DFT results

PBEsol+SOC gives orthorhombic Ti₃FeO₆ (Cmc2₁) a highest spin moment of any atom of 2.883 μ_B and a magnitude of the largest atomic orbital magnetic moment of 0.067 μ_B.
DFT-PBEsol predicts that BeHg3S4 (P-43m) (at 1 GPa) has a volume per atom of 21.8 Å3/atom.
DFT-PBEsol gives orthorhombic Hf₂ZrVN₄ (Pmmm) a N(E) within ~0.2 eV of E_F of 0.435 states/eV per atom, a spin polarisation in the vicinity of the Fermi level of 16.97 %, an isotropic shear modulus μ (Hill approximation) of 159.5 GPa, a VRH-averaged elastic modulus E of 399.4 GPa, a highest spin moment of any atom of 1.007 μ_B and a VRH Poisson's ratio of 0.252.
mTASK predicts that monoclinic Tl₂SnSeTe (P2₁/m) (on the lattice of K2SnSeTe) has a calculated minimum direct band gap of 1.199 eV.
PET-MAD-S 1.6 (machine-learned potential) gives tetragonal MgHfN₂ (I4₁/amd) an E_f of -1.73 eV/atom.
rev-vdW-DF2 predicts that tetragonal YPd₅Al₄ (P4/mmm) (remark: doubtful) has a N(E) within ~0.2 eV of E_F of 0.393 states/eV per atom.
DFT-PBEsol gives YFeIn (C2/m) (at 8 GPa) a lattice parameter a of 12.56 Å, a lattice parameter b of 3.728 Å, a c of 4.952 Å, a calculated density of 7.640 g/cm³, an average nearest-neighbor distance of 2.471 Å and a shortest center-to-vertex distance in the In coordination polyhedron of 2.642 Å.
PET-OMat-S (machine-learned potential) gives orthorhombic UIrPb₂ (Immm) an E_f of 0.12 eV/atom.
DFT-PBEsol gives Ni3P-type Ta₃Ge a N(E) within ~0.4 eV of E_F of 0.656 states/eV per atom, an isotropic shear modulus μ (Hill approximation) of 78.95 GPa, a VRH-averaged elastic modulus E of 210.8 GPa, an elastic stiffness c11 of 297.1 GPa, an elastic stiffness c12 of 190.4 GPa and an elastic stiffness c13 of 146.1 GPa.
SevenNet-0 (machine-learned potential) gives FeRuPtAu5 (Pmm2) (remark: doubtful: it relaxed to a cell whose proportions differ from the given one's by over 8%) a volume per atom of 16.7 Å3/atom.
DFT-PBEsol gives rhombohedral W₃Co₃Al₂ (R32) a volume per atom of 13.3 Å3/atom.
DFT-r2SCAN gives tetragonal Sc₂Rh₄Ag₂B (I4/mmm) a calculated density of 9.048 g/cm³, an average nearest-neighbor distance of 2.249 Å, a lattice parameter a of 5.817 Å, a c of 7.898 Å and an Ag-site bond distance averaged over the first neighbor shell of 2.153 Å.
HSE03 gives cubic WNi₄Al (F-43m) (on the lattice of WMn4Al) a calculated E_g of 0.00 eV.
DFT-PBEsol predicts that monoclinic La₂AlLuO₆ (Pm) (+2% uniaxial strain along [001]) has an average electron effective mass of 0.53 m_0.
HISS gives tetragonal Gd₄BiSbS₄ (P4/mmm) a calculated E_g of 0.00 eV.
DFT-r2SCAN gives tetragonal La₂CoGa₈ (P4/mmm) a N(E) within ~0.4 eV of E_F of 0.379 states/eV per atom.
DFT-HSE06 predicts that cubic silicon diphosphide (SiP₂) (Pa-3) (on the lattice of GeP2) has a N(E) within ~0.4 eV of E_F of 0.102 states/eV per atom.
SevenNet-l3i5 (machine-learned potential) predicts that tetragonal Sr₃Lu₂O₅Te (P4/mmm) has an E_f of -2.93 eV/atom.
DFT-r2SCAN gives monoclinic Sr₂Mo₂CP₂ (C2/m) a lattice parameter a of 11.57 Å, a lattice parameter b of 3.910 Å, a c of 7.312 Å, a calculated density of 5.193 g/cm³, an average nearest-neighbor distance of 2.345 Å and an interaxial angle β in the conventional cell of 121.5 degrees.
AM05 gives tetragonal Cs₃RhO₄ (I4/mmm) a N(E) within ~0.2 eV of E_F of 0.608 states/eV per atom, a spin polarisation in the vicinity of the Fermi level of 99.34 % and a highest spin moment of any atom of 0.898 μ_B.
r²SCAN+D3(BJ) predicts that triclinic C₄₂H₂₄N₁₆S₂ (P-1) has an E_f of 0.12 eV/atom.
OFR2 predicts that monoclinic Mg₂Al (C2/c) has a volume per atom of 19.7 Å3/atom.
DFT-r2SCAN predicts that cubic LiZrRhGe (F-43m) (remark: without LO-TO splitting) has a highest Γ-point phonon frequency of 402 1/cm.
DFT-PBEsol predicts that monoclinic Co₂Pt₂Ni₃ (C2/m) (+2.4% uniaxial strain along [010], other dimensions held) has an average nearest-neighbor distance of 2.545 Å, a shortest center-to-vertex distance in the Ni coordination polyhedron of 2.540 Å and a maximum distance from Ni to its first-shell neighbors of 2.632 Å.
G0W0+BSE gives monoclinic zirconium(IV) oxide an index of refraction n at a wavelength of 589 nm accounting for electron-hole attraction of 2.291. As measured, it has a refractive index of 2.13 (monoclinic, at 589 nm).
DFT-PBEsol predicts that orthorhombic TiVO₄ (Pmn2₁) (on the lattice of VWO4) has a N(E) within ~0.4 eV of E_F of 0.263 states/eV per atom, a spin polarisation in the vicinity of the Fermi level of 85.82 %, an isotropic shear modulus μ (Hill approximation) of 59.67 GPa, a VRH-averaged elastic modulus E of 149.4 GPa, a highest spin moment of any atom of 0.838 μ_B and a VRH Poisson's ratio of 0.252.
DFT (LDA) predicts that CaFeO2 (P4/mmm) has a calculated E_g of 0.00 eV.
DFT-r2SCAN predicts that orthorhombic AgCd₂AlSe₄ (Fmm2) has a lattice parameter a of 8.591 Å, a lattice parameter b of 8.591 Å, a c of 11.57 Å, a calculated density of 5.252 g/cm³ and an average nearest-neighbor distance of 2.495 Å.
PET-MAD-S 1.6 (machine-learned potential) gives cubic BaNbO₃ a volume per atom of 13.8 Å3/atom. In experiments on it, the volume is 13.18 Å³/atom (diffraction).
rev-vdW-DF2 predicts that tetragonal SrAcFeO₄ (I4mm) (spins up-up-down) has a N(E) within ~0.4 eV of E_F of 0.393 states/eV per atom, a spin polarisation in the vicinity of the Fermi level of -11.42 %, a highest spin moment of any atom of 3.579 μ_B and an energy relative to the FM-initialized state of 80.24 meV per Fe atom.
DFT-r2SCAN gives cubic monocalcium silicate perovskite (Pm-3m) (-1.5% biaxial strain in the (001) plane) a strain-induced change in total energy of 5.881 meV/atom and a mean in-plane stress (negative in compression) of -6.658 GPa.
DFT-r2SCAN predicts that tetragonal ordered Cd₀.₂₅Zn₀.₇₅Pt (I4/mmm) has an E_f of -0.54 eV/atom.